Calculated properties

crystal	symmetry	system	functional	remark	net magnetic moment μ [μB per atom]	expt.
PbRuO3	Pm-3m	-	HSE06	-	0.40	-
PdFe	R-3m, #166	-	PBEsol	-	1.58	Fe0.5Pd0.5 (alloy, Fm-3m): saturation moment per atom = 1.604 μB
Ti2MnGaSi3	Cmcm, #63	-	PBE	-	0.23	-
Ir3Co	Cmmm	-	PBE	-	0.00	-
MnFeNi6	P4/mmm	+2.4% biaxial strain in the (110) plane	PW91	-	1.24	-
FeIr2Ni	P4/mmm, #123	-	revPBE	not the ground state	0.86	-
Zr2WVO8	Cmmm, #65	-1.5% equibiaxial strain in (001), other strain components zero	HSE06	-	0.25	-
LiGdO2	I4_1/amd, #141	-	PBEsol	-	1.75	-
Li2CoTiO4	C2/m, #12	-	HSE06	-	0.12	-
MnFe2	Cmmm, #65	+1.5% isotropic strain within the (001) plane	LDA	-	1.68	-
ilmenite-type CoMnO3	-	-	r2SCAN	-	0.00	saturation moment per atom = 0.144 μB (ilmenite, extrapolated to 0 K and infinite field)
CdNiCl4	C2/m, #12	-2.4% uniaxial deformation along [010]	LDA	-	0.33	-
CoCdO2	R-3m, #166	fixed CoNiO2 cell	WC	-	0.71	-
FePt2Cu	Pmmm	+2% uniaxial strain along [010]	PBEsol	-	0.00	-
ZnMnS2	P3m1, #156	-	PBEsol	-	1.25	-
Co4B3	C2/c, #15	-	PBE	-	0.18	-